We ran SCAN on V_{Ge}^{0} (site 3 of 3) in ordered Ge0.25Si0.75 [Pm] (Ge-rich limit, 24-atom supercell) (remark: doubtful: it includes the strain energy of another functional's geometry) and found that its defect formation enthalpy ΔH_f is 3.4 eV.
When SnGe2Si3C6 [P-62m] is calculated with hybrid DFT (HSE06), the computed E_gap is 1.9 eV.
We ran DFT (LDA) on a thin (001)-oriented layer of AgCl (about 11 Å thick, with gold in place of the outermost silver) and found that its workfunction is 5.6 eV.
When Mo_{Ga}^{0} in A15 Mo3Ga (cell size N_atoms = 32) is calculated with DFT-PBE, the average outward breathing displacement of the defect's nearest neighbours is 0.012 Å and the maximum host-atom displacement Δr_max is 0.025 Å.
We ran MACE-MPA-0+D3(BJ) (machine-learned potential) on alpha-HgI2 and found that its atomic volume is 41 Å³/atom. In the lab, it shows a volume of 39.46 Å³/atom (diffraction).
When ordered Zr0.5Ti0.5O2 [Pc] is calculated with DFT-PBEsol, the atomic volume is 11 Å³/atom.
When a (10-10) slab of NiAs-type TiS (film 11.0 angstroms in thickness) is calculated with DFT-PBE (remark: doubtful: it includes the strain energy of another functional's geometry), the surface formation energy is 1.1 J m⁻².
When a sheet of PbSiCS [R3m] (1 layer) is calculated with HSEsol (remark: doubtful), the ionisation energy is 4.9 eV.
When Sb substituting for Si in Ge3Si [R3m] (1 in 7) is calculated with DFT-PBE, the computed max. energy gap near E_F is 0.212 eV and the computed energy separation between the highest filled and lowest empty states is 0.000 eV.
We ran LAK on a (0 0 1) slab of rock-salt LiCl [Fm-3m] (film 10.2 angstroms in thickness) (remark: doubtful: it includes the strain energy of another functional's geometry) and found that its surface formation energy is 0.2 J m⁻².
When a thin (110)-oriented layer of InSb (about 9 Å thick, with arsenic in place of the outermost antimony) is calculated with DFT (r2SCAN), the CBM depth below vacuum is 4.2 eV.
We ran rev-vdW-DF2 on V_{Al}^{0} in RuCoAl2 [Fm-3m] (cell size N_atoms = 32) and found that its average DOS within approximately ±0.4 eV of the Fermi level is 0.847 states/eV per atom.